DFT results

* vacancy-ordered double perovskite cesium hexachloroplumbate(IV) in Fm-3m, (111) facet, 18.8 Å film: PBEsol EA 5.48 eV
* 4H-Ge in P63/mmc, (10-10) surface, 3.5 Å film, hydrogen-capped: LDA EA 3.23 eV
* Cd2SeTe(11-20) in P3m1, 6.6 Å film: LDA EA 4.14 eV
* gamma-gallium selenide, isolated sheet, 2 layers: WC EA 3.93 eV [experiment: GaSe (phase not stated): electron affinity = 3.35 eV]
* hafnium disulfide, isolated sheet: PBE EA 5.09 eV
* hexagonal cadmium telluride(11-20), 6.9 Å film: PBEsol EA 3.65 eV [experiment: CdTe (zinc blende, F-43m): electron affinity = 4.3 eV]
* beta-tin nitride(0001), 6.9 Å film: HSE06 EA 4.91 eV
* In2TeSe in Cm, sheet, 1 layer: HSE06@PBE EA 3.96 eV
* Ga4AlP5(100) in Imm2, 3.9 Å film: PBE+D4 EA 3.82 eV
* H2NiO2 in P-3m1, sheet, 4 layers: rev-vdW-DF2 EA 1.77 eV
* orthorhombic KO4Cl(001), 10.9 Å film: PBE+D3(BJ) EA 1.86 eV
* chalcopyrite AgGaS2 in I-42d, (110) surface, 6.1 Å film: PBE EA 4.04 eV
* BiSbTe3, isolated sheet: PBEsol EA 4.37 eV
* ilmenite TiFeO3(10-11), 8.3 Å film: HSEsol (remark: doubtful: this k-mesh is coarse for a metal) EA 3.47 eV
* W2S3Se in Cm, isolated sheet, 2 layers: LDA (remark: doubtful) EA 4.05 eV
* zinc metastannate(001) in C2/m, 12.0 Å film: HSE06@PBE EA 6.00 eV
* GeSi5(100) in I-4m2, 3.9 Å film, hydrogen-capped: PBEsol EA 3.02 eV
* orthorhombic perovskite scandium aluminate(001), 9.9 Å film: PBE EA 2.82 eV
* LiAlO2 in P41212, (001) surface, 4.7 Å film: PBE EA 2.65 eV
* WZ aluminum arsenide(11-20), 4.0 Å film: MS2 EA 3.64 eV [experiment: AlAs (zincblende, F-43m): electron affinity = 3.5 eV (298 K)]
* Hf4Se3S5 in Cm, sheet, 2 layers: PBE+D3(BJ) EA 5.12 eV
* zinc-blende ZnS(110), 7.7 Å film: LAK EA 3.18 eV [experiment: electron affinity = 3.8 eV ((110) face, photoemission ionisation energy minus band gap)]
* MoSeTe in P-3m1, isolated sheet, 3 layers: rSCAN (remark: doubtful) EA 3.74 eV
* HZO in C2/m, isolated sheet, 1 layer: HSE06@PBE EA 2.63 eV
* CdHgZn2Cl8, isolated sheet: r2SCAN EA 4.81 eV
* ZrSSe in P-3m1, isolated sheet, 1 layer: PBE+D3(BJ) (remark: doubtful) EA 5.61 eV
* MgHgSe2 in R3m, (11-20) surface, 10.7 Å film: PBEsol EA 4.54 eV
* Mg5Zn2O7(001) in C2/m, 13.2 Å film: r2SCAN EA 2.11 eV
* zinc-blende SiGe(110), 5.9 Å film, hydrogen-capped: vdW-DF-cx EA 3.10 eV
* Sb2OTe2 in C2/m, isolated sheet, 1 layer: PBE+D3(BJ) EA 3.75 eV
* W2MoS6, sheet: PBE EA 4.09 eV
* B2CSe, isolated sheet: PBE (remark: doubtful) EA 3.23 eV